DFT results

HfZrTa2O8 [Pm], -4.5% uniaxial strain along [100], other dimensions held by GGA-PBEsol → calculated band gap 0.00 eV
TiSn2S5Se [P3m1] by HSEsol (remark: doubtful: the step to a band edge, which was taken from another method's bands, may not hold here) → calculated band gap 0.67 eV
AuGa2 [Fm-3m], fixed AuAl2 cell by r²SCAN → calculated band gap 0.00 eV [expt.: unstrained AuGa2 (CaF2 type, Fm-3m): band gap 0 eV (a metal, no gap)]
CdI2-type TiTe2, at 1 GPa by PBE+D3(BJ) → calculated band gap 0.00 eV [expt.: TiTe2 (P-3m1) at ambient pressure: band gap 0 eV (metallic, no gap)]
Ga2TeSe [P3m1], at 8 GPa by revPBE+D3(BJ) (remark: doubtful: the gap is so narrow that the bands may be crossed or inverted) → calculated band gap 0.08 eV [expt.: GaTe0.5Se0.5 (alloy, monoclinic, C2/m): band gap 1.8 eV (nanostructure, photoluminescence)]
Cu2FeSiTe4 [Fmm2], (001) biaxial strain, ε = +0.8% by PBE+U → calculated band gap 0.37 eV
demicheleite-(Br) (BiSBr) [Pnma] by HSE06@PBE → calculated band gap 2.63 eV [expt.: optical gap 1.96 eV (optical absorption)]
HfTa3 [Cmmm], -3% uniaxial strain along [001] by WC → calculated band gap 0.00 eV
LiSrTiH6 [F-43m] by r²SCAN → calculated band gap 0.00 eV
ordered Ga0.25Al0.75N [P-43m], (001) biaxial strain, ε = -2% by PBE+D3 → calculated band gap 3.29 eV [expt.: Ga0.25Al0.75N (alloy, wurtzite, P63mc): band gap 5.25 eV (film, 300 K, deep-UV photoluminescence)]
Ba2ZrPbO6 [Fm-3m], at 5 GPa by rSCAN → calculated band gap 2.94 eV
SnGeTiSiO8 [Imm2] by r²SCAN → calculated band gap 2.33 eV